{"formula": "samarium manganese silicide (SmMn2Si2)", "sg": "No. 139", "xc": "GGA-PBEsol", "ρ_calc [g/cm^3]": 6.713, "mean NN distance [Å]": 2.480, "unit-cell parameter a [Å]": 3.881, "lattice parameter c [Å]": 10.39, "Sm-site bond length averaged over the 16 nearest neighbours [Å]": 3.137, "experimental value": "a = 3.973, c = 10.503 Å (tetragonal ThCr2Si2-type, 300 K, powder XRD)"}
{"formula": "barium lead niobium oxide (BaPbNb2O6)", "sg": "No. 225", "xc": "GGA-PBEsol", "ρ_calc [g/cm^3]": 7.774, "mean NN distance [Å]": 2.198, "unit-cell parameter a [Å]": 8.119, "Pb-site bond length averaged over the 12 nearest neighbours [Å]": 2.870}
{"formula": "CSi3", "sg": "R-3m", "xc": "GGA-PBE", "ρ_calc [g/cm^3]": 2.689, "mean NN distance [Å]": 2.030, "unit-cell parameter a [Å]": 3.409, "lattice parameter c [Å]": 35.45, "C-site bond length averaged over the 4 nearest neighbours [Å]": 2.013}
{"formula": "RuAsBr", "sg": "P-6m2", "xc": "rev-vdW-DF2", "ρ_calc [g/cm^3]": 6.903, "mean NN distance [Å]": 2.597, "unit-cell parameter a [Å]": 3.339, "lattice parameter c [Å]": 12.75, "Ru-site bond length averaged over the 6 nearest neighbours [Å]": 2.597}
{"formula": "intermetallic LiCoGa2", "sg": "No. 225", "xc": "GGA-PBEsol", "ρ_calc [g/cm^3]": 6.911, "mean NN distance [Å]": 2.521, "unit-cell parameter a [Å]": 5.822, "Co-site bond length averaged over the 8 nearest neighbours [Å]": 2.521}
{"formula": "intermetallic IrCu2Ti", "sg": "No. 216", "xc": "GGA-PBE", "ρ_calc [g/cm^3]": 11.04, "mean NN distance [Å]": 2.617, "unit-cell parameter a [Å]": 6.045, "Ir-site bond length averaged over the 8 nearest neighbours [Å]": 2.617}
{"formula": "Si3P4", "sg": "Fd-3m", "xc": "r²SCAN", "ρ_calc [g/cm^3]": 2.893, "mean NN distance [Å]": 2.317, "unit-cell parameter a [Å]": 9.850, "P-site bond length averaged over the 4 nearest neighbours [Å]": 2.353}
{"formula": "PbFCl-type SrFCl", "xc": "GGA-PBEsol", "ρ_calc [g/cm^3]": 4.092, "mean NN distance [Å]": 2.666, "unit-cell parameter a [Å]": 4.085, "lattice parameter c [Å]": 6.909, "Sr-site bond length averaged over the 4 nearest neighbours [Å]": 2.471, "experimental value": "a = 4.129 Å (PbFCl type)"}
{"formula": "NiIr", "sg": "Fd-3m", "xc": "GGA-PBE", "ρ_calc [g/cm^3]": 15.98, "mean NN distance [Å]": 2.642, "unit-cell parameter a [Å]": 7.473}
{"formula": "lutetium niobium oxide (LuNbO4)", "sg": "No. 4", "xc": "GGA-PBE", "ρ_calc [g/cm^3]": 7.666, "mean NN distance [Å]": 2.020, "unit-cell parameter a [Å]": 5.195, "lattice parameter b [Å]": 5.191, "lattice parameter c [Å]": 5.398, "interaxial angle β in the conventional cell [degrees]": 98.95}
{"formula": "cobalt arsenide (CoAs2)", "sg": "No. 205", "xc": "GGA-PBEsol", "ρ_calc [g/cm^3]": 7.565, "mean NN distance [Å]": 2.353, "unit-cell parameter a [Å]": 5.681, "closest interatomic contact involving cobalt [Å]": 2.353, "experimental value": "CoAs2 (monoclinic, P21/c): density 7.479 g/cm³ (300 K)"}
{"formula": "B2NP", "sg": "No. 166", "xc": "GGA-PBEsol", "ρ_calc [g/cm^3]": 3.634, "mean NN distance [Å]": 1.914, "unit-cell parameter a [Å]": 2.678, "lattice parameter c [Å]": 14.70, "B-site bond length averaged over the 6 nearest neighbours [Å]": 1.980}